First-principles data

Al4AsP3 in P-43m
functional: DFT (PBEsol)
me*: 0.29 m_0

TiNb₂N₃ in P-6m2
functional: DFT (PBEsol)
remark: without LO-TO splitting
highest Γ-point phonon frequency: 633 1/cm

RhRu₃ in P-6m2
functional: DFT (r2SCAN)
density of electronic states g(E) within roughly 0.2 eV on either side of the Fermi level: 0.814 states/eV per atom
average Fermi velocity: 5.677 10⁵ m/s
direction-averaged Drude plasma frequency: 7.547 eV
ħω_p,ab: 8.115 eV
bare c-axis plasma frequency ωp,c: 6.261 eV
product of resistivity and electron mean free path, averaged over directions: 5.500 10⁻¹⁶ Ω m²

LaCuSi in P6₃/mmc
functional: DFT-LDA
calculated band-gap energy: 0.0 eV

rock-salt LaS
functional: LDA (VWN)
density of electronic states g(E) within roughly 0.2 eV on either side of the Fermi level: 0.558 states/eV per atom
average Fermi velocity: 7.078 10⁵ m/s

Pd, +0.75% biaxial strain in the (001) plane
functional: DFT (PBEsol)
density of electronic states g(E) within roughly 0.2 eV on either side of the Fermi level: 2.139 states/eV per atom
average Fermi velocity: 2.959 10⁵ m/s
direction-averaged Drude plasma frequency: 7.471 eV
ħω_p,ab: 7.457 eV
bare c-axis plasma frequency ωp,c: 7.499 eV
product of resistivity and electron mean free path, averaged over directions: 4.009 10⁻¹⁶ Ω m²
measured: unstrained Pd (Fm-3m): plasma energy = 6.5 eV (crystalline, Drude fit), plasma energy = 6.5 eV (crystalline, Drude range up to 0.16 eV, damping 0.16 eV, optical)

LiAlSi in F-43m, -1% biaxial strain in the (110) plane
functional: DFT-LDA
total energy per atom referenced to zero strain: 1.730 meV atom⁻¹
mean in-plane normal stress in the tension-positive convention: -1.703 GPa

NaPb in P4/mmm
functional: DFT-LDA
volume: 26 Å^3/atom
measured: NaPb (I41/acd): volume = 31.04 Å³/atom (diffraction)